Computed values

NaAlSe2 (space group C2/c, no. 15), -0.8% biaxial strain in the (001) plane
functional: HISS
atomic volume: 25 Å3/atom

Ru2NiAl3 (space group P-3m1, no. 164), at 2.5 GPa
functional: DFT-HSE06
atomic volume: 12 Å3/atom

Cs2TeBr4I2 (space group I4/mmm, no. 139)
functional: DFT (LDA)
atomic volume: 36 Å3/atom

antiperovskite Ti3InN, +3% uniaxial strain along [001]
functional: DFT-r2SCAN
atomic volume: 15 Å3/atom

NaLiZnSiSe4 (space group Pc, no. 7)
functional: DFT-r2SCAN
atomic volume: 25 Å3/atom

Mn2AlB2 MAB phase (space group Cmmm, no. 65)
functional: DFT-PBEsol
atomic volume: 9 Å3/atom
measured: volume 9.35 Å³/atom (diffraction)

GaSbSSe2 (space group P3m1, no. 156)
functional: DFT (LDA)
atomic volume: 22 Å3/atom

CaZr2TeO8 (space group Cmmm, no. 65), +1.5% biaxial strain in the (001) plane
functional: DFT-PBEsol
atomic volume: 13 Å3/atom

Sr2SnGe2 (space group P2/m, no. 10)
functional: vdW-DF3-opt2
atomic volume: 28 Å3/atom

Li2ZrO3 (space group Cmmm, no. 65)
functional: DFT-PBEsol
atomic volume: 11 Å3/atom

Ba2AlNbO6 (space group Fm-3m, no. 225), -1.2% uniaxial strain along [111]
functional: DFT-r2SCAN
atomic volume: 13 Å3/atom

MoWSi2C4 (space group P3m1)
functional: r²SCAN+SOC
atomic volume: 11 Å3/atom

Hg3SeTe2 (space group I-4m2, no. 119), -1.5% uniaxial strain along [100]
functional: HISS+SOC
atomic volume: 32 Å3/atom

Ga2Al2BP5 (space group R3m, no. 160), +1% biaxial strain in the (10-10) plane
functional: GFN1-xTB (tight binding)
atomic volume: 20 Å3/atom

BaCa3Te4 (space group Cmmm, no. 65)
functional: DFT-r2SCAN
atomic volume: 35 Å3/atom

Ir4Sb3AsTe4 (space group Cm, no. 8)
functional: MACE-MPA-0 (machine-learned potential)
atomic volume: 23 Å3/atom

CsRbHOCl (space group P1), +0.75% biaxial strain in the (001) plane
functional: HISS
atomic volume: 28 Å3/atom

FrOsF6 (space group R-3m, no. 166), +2% biaxial strain in the (10-10) plane
functional: DFT-PBEsol
atomic volume: 20 Å3/atom

TaWMo (space group Amm2, no. 38)
functional: DFT-r2SCAN
atomic volume: 16 Å3/atom

Rb3K3Hg3TeSe2 (space group Imm2, no. 44)
functional: PET-OMAD-S+D3(BJ) (machine-learned potential)
atomic volume: 31 Å3/atom

SiS2 (space group P3221, no. 154)
functional: HISS
atomic volume: 21 Å3/atom
measured: SiS2 (I-42d): volume 21.34 Å³/atom (diffraction)

Na2Ga2OSe3 (space group C2, no. 5), -0.5% uniaxial strain along [010]
functional: DFT-PBEsol
atomic volume: 22 Å3/atom

Hf2ScN (space group P63/mmc, no. 194)
functional: r²SCAN+SOC
atomic volume: 18 Å3/atom

In4NP2As (space group Pm, no. 6)
functional: DFT-PBEsol
atomic volume: 23 Å3/atom

AuGaTe2 (space group P1, no. 1)
functional: rVV10
atomic volume: 30 Å3/atom

RbLiH2I4 (space group I222, no. 23)
functional: DFT (LDA)
atomic volume: 30 Å3/atom

CSi4 (space group C2/m)
functional: DFT-r2SCAN
atomic volume: 16 Å3/atom

Ba2ZnSbO6 (space group Fm-3m, no. 225)
functional: DFT-PBEsol
atomic volume: 14 Å3/atom

In3Al2P2As3 (space group R3m), -1% biaxial strain in the (0001) plane
functional: DFT-HSE06
atomic volume: 25 Å3/atom

Si3Ge2Sn (space group I-4m2), -3.6% uniaxial strain along [001]
functional: GFN1-xTB (tight binding)
atomic volume: 24 Å3/atom

NbVFe (space group Imma, no. 74)
functional: DFT-HSE06
atomic volume: 14 Å3/atom

ZrTi2Ru (space group P4mm, no. 99)
functional: DFT-r2SCAN
atomic volume: 17 Å3/atom